Computed values

rhombohedral BiFeO₃
functional: PBE
remark: not the ground state; doubtful
D_calc: 8.096 g/cm³
unit cell dimension a: 5.619 Å
c: 14.08 Å
Fe–neighbour distance averaged over the 6 closest atoms: 2.058 Å
measured: density = 8.331 g/cm³ (perovskite, from unit-cell volume), a = 5.578, c = 13.862 Å (rhombohedral, powder, XRD Rietveld)

Cr3Si-type Mo₃Os, neutral Os antisite on the Mo site, periodic cell with 32 atoms
functional: r²SCAN
average outward breathing displacement of the defect's nearest neighbours: -0.005 Å
maximum host-atom displacement Δr_max: 0.034 Å

MnS [I4̄m2], neutral O in an interstitial position, 32-atom cell, Mn-rich growth conditions
functional: PBE
ΔEf: -1.41 eV

AgInS₂(010) slab [Pna2₁], d_slab = 8.2 Å
functional: r²SCAN+rVV10
CBM depth below vacuum: 4.48 eV

WMoS2Te2 [P3m1], Nb substituting for W, 1 in 4
functional: rev-vdW-DF2
energy of substitution: -1.23 eV

LaY₂AlO₆ [R3], Sr on the Y site (site 1 of 2), 1 out of 6
functional: PBEsol
energy of substitution: 4.18 eV

NiCu₂ [Immm]
functional: PBEsol
average Fermi velocity: 4.773 10⁵ m/s

zinc-blende ZnS [F-43m], (110) surface, 3.8 Å film
functional: HSE06@PBE
theoretical energy band gap: 3.94 eV
measured: bulk ZnS (sphalerite, F-43m): band gap = 3.6 eV

ordered Si₀.₅Ge₀.₅(100) slab [Ama2], H-terminated 5.9 Å slab
functional: PBE0@PBE
ionization energy: 5.40 eV

4Hb-TaSe2 [P63/mmc], sheet, 1 layer
functional: r²SCAN
DOS near EF (about ±0.2 eV): 0.564 states/eV per atom

double perovskite Ba₂MgWO₆
functional: PBE
unit cell dimension a: 8.175 Å
measured: a = 8.112 Å (single crystal, 300 K, single-crystal X-ray diffraction)

ordered W₀.₂₅Mo₀.₇₅Se₀.₅Te₁.₅ [P6̄m2]
functional: rev-vdW-DF2
theoretical largest spacing between adjacent energy levels near the Fermi level: 0.421 eV
theoretical HOMO-LUMO gap: 0.421 eV

hexagonal Na₃Bi(0001) slab [P6₃/mmc], d_slab = 5.6 Å
functional: LDA
work function: 3.79 eV

ordered Cs₀.₅K₀.₅F(110) slab [P4/mmm], d_slab = 8.8 Å
functional: RPBE
remark: doubtful: it includes the strain energy of another functional's geometry
specific surface energy: 0.03 J/m^2

ordered W₀.₅Mo₀.₅SSe [Pm]
functional: PBE+rVV10L
theoretical minimum direct energy gap: 1.342 eV
measured: W0.5Mo0.5SSe (alloy, P63/mmc): optical gap = 1.74 eV (nanostructure, UV-Vis absorbance)

KI [Fm3̄m], neutral O in an interstitial position, periodic cell with 32 atoms
functional: PBE0
theoretical largest spacing between adjacent energy levels near the Fermi level: 4.750 eV
theoretical HOMO-LUMO gap: 4.750 eV
measured: undoped KI (rocksalt, Fm-3m): band gap = 6.2 eV

RhCo [R3̄m]
functional: PBEsol
DOS near EF (about ±0.2 eV): 1.500 states/eV per atom
average Fermi velocity: 3.436 10⁵ m/s
spin polarization P close to the Fermi level: -30.86 %
maximum spin magnetic moment on a single atom: 1.855 Bohr magnetons

monoclinic GaTe [C2/m], sheet, 1 layer
functional: PBE0@PBE
CBM depth below vacuum: 2.94 eV

BPS₃O [P1]
functional: MACE-MPA-0 (machine-learned potential)
B0: 41 GPa

AgSbSeTe(112̄0) slab [P3m1], d_slab = 6.4 Å
functional: PBE
CBM depth below vacuum: 4.45 eV

CrMnTe₂(112̄0) slab [P3̄m1], d_slab = 8.2 Å
functional: PBEsol
specific surface energy: 0.68 J/m^2

TiO₂(B) [C2/m]
functional: HSE06
theoretical largest spacing between adjacent energy levels near the Fermi level: 4.296 eV
theoretical HOMO-LUMO gap: 4.296 eV
measured: band gap = 3.0 eV (TiO2 (B), n-type)

YScSi₃N₄O₃ [Cmm2]
functional: LDA
electron band mass: 1.16 m₀

ordered Mg₀.₅Cd₀.₅S₀.₅Se₀.₅ [P3m1], Ag on the Cd site, 1 out of 9
functional: PET-OMat-S (machine-learned potential)
energy of substitution: 1.37 eV

ordered Hf₀.₇₅Zr₀.₂₅O₂ [I4̄2m]
functional: PBEsol
ω_max(Γ) of the simulation cell: 699.1 cm-1
mixing enthalpy with respect to P42/nmc ZrO₂ and P42/nmc HfO₂: 0.270 meV atom⁻¹

SnPbSe₂ [P4/mmm]
functional: r²SCAN
D_calc: 7.077 g/cm³
average nearest-neighbor distance: 3.049 Å
Pb–neighbour distance averaged over the 6 closest atoms: 3.050 Å
Sn–neighbour distance averaged over the 6 closest atoms: 3.050 Å

TaNbC2 [P-6m2], (11-20) surface, 7.6 Å film
functional: PBEsol
average nearest-neighbor distance: 2.129 Å
slab thickness d between the centres of the outermost atoms: 5.940 Å
shortest interatomic distance: 2.027 Å

SnGe₂S₃(112̄0) slab [P3m1], d_slab = 3.8 Å
functional: PBEsol
specific surface energy: 0.20 J/m^2

MoSi2-type Cr₂Al, Sn on the Al site, 1 out of 9
functional: PBE
unit cell dimension a: 2.969 Å
c: 8.722 Å
mean distance between the dopant and its 14 nearest neighbours: 2.791 Å
volumetric strain based on volume per atom: 1.617 %

Sn₃SSe₅, Bi on the Se site (site 3 of 5) in a sheet, 1 out of 15
functional: HSE06
remark: doubtful
net magnetic moment of the simulation cell (spin only): 1 Bohr magnetons

ordered Cd₀.₅Zn₀.₅Te(112̄0) slab [P3m1], d_slab = 9.0 Å
functional: PBE
specific surface energy: 0.15 J/m^2

Co₂NiAl₃ [P3̄m1]
functional: PBE
DOS near EF (about ±0.4 eV): 0.510 states/eV per atom
spin polarization P close to the Fermi level: 8.64 %
maximum spin magnetic moment on a single atom: 0.542 Bohr magnetons